Computed values

## SmOF(001) slab in Pnma, 10.2 Å thick layer
PBEsol results
largest local magnetic moment (spin contribution): 4.944 Bohr magnetons

## Ba2SrFeO6 in I4/m, (100) surface, 8.8 Å film
HSEsol results
largest local magnetic moment (spin contribution): 2.799 Bohr magnetons

## MgPt₂Ni(100) slab in I4/mmm, 3.9 Å thick layer
r²SCAN results
largest local magnetic moment (spin contribution): 0.823 Bohr magnetons

## scheelite-type CaMoO4 in I41/a, H substituting for O, 1 in 16
r²SCAN results
remark: doubtful: two programs disagree under PBEsol
largest local magnetic moment (spin contribution): 0.459 Bohr magnetons

## Rb₂Mn₃Se₄ in Ibam
r2SCAN+rVV10 results
remark: not the ground state
largest local magnetic moment (spin contribution): 4.494 Bohr magnetons

## TiVO₄(100) slab in Pmma, 7.6 Å thick layer
r²SCAN results
remark: doubtful: the result may have an error that comes from the set-up or the analysis
largest local magnetic moment (spin contribution): 1.234 Bohr magnetons

## baddeleyite-type TiO2 in P21/c, As substituting for Ti, 12.5% As
r²SCAN results
largest local magnetic moment (spin contribution): 0.213 Bohr magnetons

## Ba3MnSb2O9 in P-3m1
HSEsol results
largest local magnetic moment (spin contribution): 4.516 Bohr magnetons
lab value: Ba3MnSb2O9 (C2/c): ordered moment 4.08 μB (for Mn, 2.3 K, powder neutron diffraction)

## Fr₂MoOCl₅ in I4mm, neutral chlorine self-interstitial, supercell of 36 atoms
PBEsol results
largest local magnetic moment (spin contribution): 0.362 Bohr magnetons

## Co₂Ge₃O₈(110) slab in C2/m, 14.7 Å thick layer
PBEsol results
largest local magnetic moment (spin contribution): 2.475 Bohr magnetons

## YCr₂O₆ in P3̄1m
HSE06 results
largest local magnetic moment (spin contribution): 1.892 Bohr magnetons

## TlO3Cl in R3m, neutral Cl vacancy, 35-atom cell
r²SCAN results
remark: doubtful: the cell's symmetry or starting geometry may have kept it from a lower structure
largest local magnetic moment (spin contribution): 0.289 Bohr magnetons